DFT results

| crystal | space group | functional | calculated band-gap energy [eV] | experiment |
|---|---|---|---|---|
| CdAgCu | I4mm | SOGGA11 | 0.00 | - |
| InBiS3 | C2/m | sX-LDA | 1.67 | InBiS3 (Pnma): band gap = 1.3 eV (film, 500 nm, optical absorption) |